We ran HSE06 on AlVO4 (Cmcm) and found that its V/N is 10.8 A^3/atom.
We ran HSE06 on HgZnCl4 (I222) and found that its calculated direct band gap is 3.63 eV.
When RbNaLi6Si8O20 (C2/m) is calculated with r2SCAN+rVV10, the V/N is 12.5 A^3/atom.
We ran r²SCAN on CrO(PO4) (Pnma) and found that its mass density is 3.23 g/cm³, its energy relative to competing phases is 5 meV/atom and its cohesive energy (E_coh) is 5.11 eV per atom.
When Na2RuNbO6 (Imma) is calculated with r²SCAN, the G is 77 GPa and the elastic modulus is 190 GPa.
Experimentally, Sr2RuO4 (I4/mmm) has a shear modulus of 66.79 GPa (single crystal, 295 K). We ran r²SCAN on layered perovskite Sr2RuO4 and found that its G is 78 GPa and its elastic modulus is 199 GPa.
We ran the RPA on formation and cohesion (on r2SCAN's orbitals) on CaCuGa (Pnma) and found that its compound formation energy from RPA total energies is -0.33 eV per atom and its RPA cohesive energy is 2.84 eV per atom.
When the (0001) LaLuO3 surface (R-3) is calculated with r²SCAN, the surface energy per unit area is 0.85 J/m^2.